Simulation summary

crystal & symmetry & case & theory & remark & highest-frequency Γ mode without LO–TO splitting [cm^-1] & experimental value \\
\hline
O2 Sn1 Zn1 & No. 99 & - & PBE+D3(BJ) & without LO-TO splitting & 518 & - \\
Ni1 P1 & No. 194 & lattice fixed to that of NiAs & MACE-MPA-0 (machine-learned potential) & without LO-TO splitting & 247 & - \\
Al1 As2 In2 Sb1 & No. 156 & (0001) plane strained biaxially by -2.4% & PBE & without LO-TO splitting & 332 & - \\
Mg1 O8 Sc4 Zn1 & No. 216 & - & PBE & without LO-TO splitting & 604 & - \\
As1 In4 N3 & No. 215 & uniaxial strain ∥ [111]: +2.25% & GFN1-xTB (tight binding) & without LO-TO splitting & 413 & - \\
As1 In3 P2 & No. 44 & - & PET-MAD-S 1.6 (machine-learned potential) & without LO-TO splitting & 319 & - \\
PbTiSb2 & R3m & - & vdW-DF-cx & without LO-TO splitting & 257 & - \\
Hg1 O4 S1 & No. 216 & - & LDA & without LO-TO splitting & 1147 & - \\
Li2 Sc1 & No. 139 & lattice fixed to that of ScAg2 & PET-OMat-S (machine-learned potential) & without LO-TO splitting & 388 & - \\
InScN2 & P3m1 & - & PBE & without LO-TO splitting & 548 & - \\
YAlO3 & R32 & +2.4% uniaxial strain along [1-100], other dimensions held & MACE-MPA-0 (machine-learned potential) & without LO-TO splitting & 656 & - \\
wurtzite InAs & P63mc & +2% biaxial strain in the (0001) plane & PBE & without LO-TO splitting & 193 & InAs (P63mc): highest zone-centre phonon 217.2 cm⁻¹ (nanostructure, 78 K, Raman scattering) \\
Co1 Fe1 Mn1 Pd1 & No. 99 & - & PET-OMat-S (machine-learned potential) & without LO-TO splitting & 252 & - \\
Ba1 Ca1 O6 Zr2 & No. 225 & - & MACE-MPA-0+D3(BJ) (machine-learned potential) & without LO-TO splitting & 818 & - \\
SrMg & Pm-3m & at 4 GPa & LDA & without LO-TO splitting & 217 & - \\
hexagonal WC & No. 187 & (0001) plane strained biaxially by -4.5% & PBE & without LO-TO splitting & 662 & - \\
GeSi3 & Pmn21 & - & GFN1-xTB (tight binding) & without LO-TO splitting & 440 & Si0.75Ge0.25 (diamond-type random alloy, Fd-3m): highest zone-centre phonon 502 cm⁻¹ (film, 300 K, Raman scattering) \\
La2 Mn1 O6 V1 & No. 148 & - & PET-OMat-S (machine-learned potential) & without LO-TO splitting & 636 & - \\
Fe1 Ni1 Pt1 Ta1 & No. 99 & - & PET-OMat-S (machine-learned potential) & without LO-TO splitting & 234 & - \\
B2 CoAl & - & uniaxial strain ∥ [111]: +4.5% & PBE & without LO-TO splitting & 342 & - \\
Sc6AlN7 & C2/m & - & PBEsol & without LO-TO splitting & 667 & - \\
rock-salt AgBr & No. 225 & (111) plane strained biaxially by +1% & PET-MAD-S 1.6+D3(BJ) (machine-learned potential) & without LO-TO splitting & 87 & unstrained AgBr (Fm-3m): highest zone-centre phonon 79 cm⁻¹ (290 K, far-infrared reflection) \\
Ge1 N2 Zn1 & No. 166 & (10-10) plane strained biaxially by +1.5% & PBEsol & without LO-TO splitting & 610 & unstrained Ge1 N2 Zn1 (Pna21): highest zone-centre phonon 785.9 cm⁻¹ (single crystal, polarized micro-Raman) \\
hexagonal Ge2Sb2Te5 & P-3m1 & - & rVV10 & without LO-TO splitting & 158 & Ge2Sb2Te5 (alloy, P-3m1): highest zone-centre phonon 173.4 cm⁻¹ (Raman scattering at 633 nm) \\